Simulation summary

A sheet of InTe (two layers, turned 180°, Te over a hollow) was studied in LDA, where its ionization energy equals 5.10 eV.

Within HSEsol, a two-dimensional structure of SnO<sub>2</sub> (tin(IV) oxide) (two monolayers stacked with a 180° twist, oxygen above oxygen) is found to have an ionization energy of 9.60 eV.

Within r²SCAN, Bi<sub>4</sub>Sn<sub>4</sub>AuPd (C2, no. 5) (1:1 superlattice) is found to have a mean distance from Sn to its 4 nearest neighbours of 2.957 Å and a mean distance from Bi to its 4 nearest neighbours of 3.161 Å.

A two-dimensional structure of WS<sub>2</sub> (tungsten(IV) sulfide) (bilayer, one layer rotated by 180°, S at the hollow site) was studied in GLLB-SC, where its calculated band gap equals 2.07 eV.

Within rVV10, a two-dimensional structure of GeGaSbTe<sub>4</sub> (double layer, interlayer rotation 180°, Te at the Sb top site) (remark: doubtful) is found to have a density of states within about 0.2 eV of the Fermi level of 0.675 states/eV per atom and a binding energy of the two layers of 0.455 J/m².

Within PBE+D3(BJ), In2AlGaSb4 (R3m) (2 + 2 superlattice) is found to have a formation energy of -0.06 eV/atom.

Experiment gives Zr2CSe (P63/mmc) a = 3.46, c = 12.514 Å (303 K, powder X-ray diffraction). Within r²SCAN, Zr<sub>2</sub>CSe MAX phase is found to have a density of 6.875 g/cm³, a mean distance to the nearest neighbour of 2.456 Å, a lattice constant a of 3.482 Å, a lattice constant c of 12.58 Å and a mean distance from Se to its 6 nearest neighbours of 2.796 Å.

A sheet of VTe2 (two layers, parallel, Te over Te) was studied in rev-vdW-DF2, where its lattice constant a equals 3.574 Å, its mean distance to the nearest neighbour equals 2.707 Å, its height between the outermost atoms equals 11.07 Å and its spacing of the two layers' centres equals 7.561 Å.

SnCsClBr<sub>2</sub> (P4/mmm, no. 123) was studied in r²SCAN, where its formation energy equals -1.51 eV/atom.

Within GGA-PBE, NiPdGeSi (Pm, no. 6) is found to have a density of states within about 0.4 eV of the Fermi level of 0.306 states/eV per atom.

Within PBEsol+D3, SiGeC<sub>6</sub> (P-4m2, no. 115) (1:1 superlattice) is found to have an elastic constant C33 of 663.5 GPa, an elastic constant C44 of 285.4 GPa, a Poisson's ratio (Hill average) of 0.162, a Vickers hardness (empirical estimate) of 37.42 GPa, a longitudinal speed of sound in a polycrystal of 11.85 km/s and a transverse speed of sound in a polycrystal of 7.531 km/s.

A sheet of MoTe2 (two layers, turned 180°, Te over Te) was studied in r2SCAN+rVV10, where its ionization energy equals 5.08 eV.